Simulation summary

TiWO5 (Pmc21), +2.25% shear strain between [001] and [010] by PBEsol -> avg. NN distance rNN 1.790 Å, smallest first-neighbour distance of tungsten 1.720 Å, distance from tungsten to the furthest atom in its first coordination sphere 1.881 Å
t-ZrO2 by PBEsol -> Hill-averaged shear modulus GH 76.91 GPa, Young's modulus E in the Hill approximation 203.4 GPa, elastic tensor component C11 372.7 GPa, elastic tensor component C12 223.4 GPa, elastic tensor component C13 65.43 GPa; vs measured: Young's modulus = 210 GPa (tetragonal, ceramic, Y2O3-stabilised (Y-TZP)); ZrO2 (phase not stated): shear modulus = 95 GPa (ceramic, 298 K, dense, CaO-stabilised)
rock-salt CdTe (No. 225) by r²SCAN -> average volume per atom 28.2 Å³ per atom; vs measured: CdTe (F-43m): volume = 34.01 Å³/atom (diffraction)
brannerite-type MnV2O6 (C2/m), -2% biaxial strain in the (010) plane by PBEsol -> distance from manganese to the furthest atom in its first coordination sphere 2.179 Å, out-of-plane strain normal to (010) 1.318 %
trigonal Ge2Ga2Te5 (No. 164), +2% biaxial strain in the (0001) plane by rev-vdW-DF2 (remark: doubtful) -> DOS near EF (about ±0.2 eV) 0.388 states/eV per atom, E(ε) − E(0) 4.651 meV per atom
In2GaAlSb4 (P-4m2), +2% uniaxial strain along [001] by r²SCAN -> average volume per atom 32.3 Å³ per atom
hexagonal ZrCo6Ge3Si3 (No. 187), at 3 GPa by optB88-vdW -> DOS near EF (about ±0.4 eV) 0.645 states/eV per atom
PbCdSSe (P3m1), +0.5% uniaxial strain along [11-20] by r²SCAN -> average volume per atom 25.1 Å³ per atom
trigonal WReSe3Te (No. 156) by rev-vdW-DF2 -> average volume per atom 21.9 Å³ per atom
orthorhombic KBiRu2O6 (No. 44), -4.5% uniaxial strain along [001] by rSCAN -> computed electronic band gap 0.00 eV
orthorhombic Y3FeB7 (No. 63) by WC -> computed electronic band gap 0.00 eV
cubic InF (No. 225) by r²SCAN+rVV10 -> CBM effective mass 0.17 mₑ
rhombohedral CoNi3Si8 (No. 166) by PBE -> lattice parameter a 3.825 Å, c 37.49 Å, D_calc 4.822 g/cm^3, avg. NN distance rNN 2.322 Å, smallest first-neighbour distance of silicon 2.286 Å
trigonal LaYS3 (No. 156), +3.6% uniaxial strain along [0001], other dimensions held by PBE -> computed minimum direct band gap 2.349 eV; vs measured: unstrained LaYS3 (P21/m): band gap = 2.0 eV (at an unstated temperature)
hexagonal Na2SeO (No. 187), at 5 GPa by PBE -> computed electronic band gap 0.29 eV
ThGd (Pm-3m) by PBEsol (remark: not the ground state) -> DOS near EF (about ±0.2 eV) 1.929 states/eV per atom, avg. Fermi velocity vF 3.171 10⁵ m/s, spin polarization near the Fermi level -19.15 %, elastic tensor component C11 10.70 GPa, elastic tensor component C12 65.96 GPa, elastic tensor component C44 36.17 GPa